Calculated properties

InAlAsSb (R3m)
functional: WC
calculated VBM–CBM gap: 0.00 eV

cubic zirconium dioxide (Fm-3m, cubic)
functional: GW (G₀W₀@PBE)
calculated VBM–CBM gap: 4.77 eV
expt.: band gap = 5.8 eV (cubic fluorite, indirect)

ordered MnS0.5Se0.5 (P4mm, tetragonal)
functional: LDA
calculated VBM–CBM gap: 0.00 eV

AlB3N3As (Pmm2, orthorhombic)
functional: HSE
calculated VBM–CBM gap: 1.78 eV

InScO3 (P6_3/mmc, hexagonal)
functional: HSEsol
calculated VBM–CBM gap: 3.84 eV

SrTi2GeO6 (P4/mmm, tetragonal), in the SrTi2SnO6 lattice
functional: GGA-PBE
calculated VBM–CBM gap: 1.95 eV

ordered Ge0.125Si0.875 (I-42m, tetragonal)
functional: GGA-PBE
calculated VBM–CBM gap: 0.49 eV

LAO (P3m1, trigonal)
functional: GGA-PBE
calculated VBM–CBM gap: 2.02 eV
expt.: LaAlO3 (R-3c): band gap = 5.6 eV (single crystal, optical measurement)

Zn2GaSi (Fm-3m, cubic), at 4 gigapascals
functional: GGA-PBEsol
calculated VBM–CBM gap: 0.00 eV

AlNi (R-3m), +1.5% biaxial strain in the (0001) plane
functional: GGA-PBEsol
calculated VBM–CBM gap: 0.00 eV
expt.: unstrained AlNi (CsCl structure, Pm-3m): band gap = 0 eV (metallic, no gap)

SnZrS2Se2, nanosheet
functional: HSE03
calculated VBM–CBM gap: 0.24 eV

rock-salt potassium chloride
functional: rSCAN
calculated VBM–CBM gap: 5.75 eV
expt.: band gap = 8.4 eV (rocksalt)